First-principles data

rock-salt YTe by DFT (PBEsol) => K$_{0}$ 70 GPa [expt.: bulk modulus = 67 GPa (powder, high-pressure energy-dispersive XRD)]
monoclinic Ge$_{4}$STe$_{3}$ in No. 6 by optB88-vdW => reciprocal of the direction-averaged inverse hole effective mass 0.107 m_e